DFT results

1. Cl$_{8}$KNaTl$_{2}$ in I$\bar{4}$, -2% [100] uniaxial strain: DFT-r2SCAN lattice constant c 15.07 Å, density 3.673 g/cm³, mean distance to the nearest neighbour 2.556 Å, shortest distance from K to its first shell of neighbours 3.085 Å, longest distance from K to its first shell of neighbours 3.259 Å, mean transverse strain 0.747 %
2. Au$_{3}$Ta$_{2}$ in I4/mmm, +2% [100] uniaxial strain: DFT-r2SCAN lattice constant c 20.36 Å, density 18.04 g/cm³, mean distance to the nearest neighbour 2.870 Å, shortest distance from Au to its first shell of neighbours 2.863 Å, longest distance from Au to its first shell of neighbours 2.997 Å, mean transverse strain -0.618 %
3. K4HgP2 in R-3m, +1% biaxial strain in the (11-20) plane: DFT-r2SCAN lattice constant c 27.40 Å, density 2.740 g/cm³, mean distance to the nearest neighbour 2.926 Å, shortest distance from P to its first shell of neighbours 2.402 Å, longest distance from P to its first shell of neighbours 2.402 Å, strain normal to the (11-20) plane -0.592 %; vs observed: unstrained K4HgP2 (R-3m): a = 5.671, c = 26.977 Å (diffraction)
4. Pd2Sn3 in P63/mmc, -4.5% biaxial strain in the (10-10) plane: DFT-r2SCAN lattice constant c 12.54 Å, density 9.078 g/cm³, mean distance to the nearest neighbour 2.709 Å, shortest distance from Sn to its first shell of neighbours 2.676 Å, longest distance from Sn to its first shell of neighbours 3.608 Å, strain normal to the (10-10) plane 6.063 %
5. kawazulite (Bi$_{2}$SeTe$_{2}$), +4.5% [11$\bar{2}$0] uniaxial strain: HSE06+D3 lattice constant c 30.08 Å, density 7.562 g/cm³, mean distance to the nearest neighbour 3.038 Å, shortest distance from Se to its first shell of neighbours 3.081 Å, longest distance from Se to its first shell of neighbours 3.117 Å, mean transverse strain -1.486 %; vs observed: unstrained Bi2SeTe2 (kawazulite, R-3m): c = 29.66 Å (X-ray diffraction), density 8.08 g/cm³ (calculated from X-ray cell)
6. Al$_{3}$CuIr$_{3}$ in R3m, -3.6% (10$\bar{1}$0) biaxial strain: DFT-r2SCAN lattice constant c 42.71 Å, density 12.72 g/cm³, mean distance to the nearest neighbour 2.517 Å, shortest distance from Al to its first shell of neighbours 2.461 Å, longest distance from Al to its first shell of neighbours 2.809 Å, strain normal to the (10-10) plane 2.627 %
7. MgCu4P2 in R-3m, -1% uniaxial strain along [11-20]: DFT-r2SCAN lattice constant c 21.06 Å, density 5.930 g/cm³, mean distance to the nearest neighbour 2.384 Å, shortest distance from Mg to its first shell of neighbours 2.814 Å, longest distance from Mg to its first shell of neighbours 3.022 Å, mean transverse strain 0.440 %
8. Nb$_{5}$Sn$_{2}$V in P$\bar{4}$m2, +1.6% (100) biaxial strain: DFT-r2SCAN lattice constant c 5.350 Å, density 8.492 g/cm³
9. IrLiO$_{6}$Sn$_{2}$ in R3: DFT-r2SCAN (remark: doubtful: two programs disagree under PBEsol) lattice constant c 14.08 Å
10. Ge$_{2}$Si$_{7}$Sn$_{5}$ in R3m, -0.8% (10$\bar{1}$0) biaxial strain: DFT-r2SCAN lattice constant c 70.78 Å, density 4.407 g/cm³, mean distance to the nearest neighbour 2.467 Å, shortest distance from Sn to its first shell of neighbours 2.557 Å, longest distance from Sn to its first shell of neighbours 2.807 Å, strain normal to the (10-10) plane 0.488 %
11. MgScAl6 in P4/mmm, -0.5% biaxial strain in the (001) plane: DFT-r2SCAN (remark: doubtful: the k-mesh, or the interpolation on it, may be too coarse) lattice constant c 4.103 Å, shortest distance from Mg to its first shell of neighbours 2.883 Å, longest distance from Mg to its first shell of neighbours 2.885 Å
12. Pu in I4/mmm: DFT-PBEsol lattice constant c 4.895 Å, density 20.63 g/cm³; vs observed: Pu (α (monoclinic), P21/m): density 19.86 g/cm³ (294 K)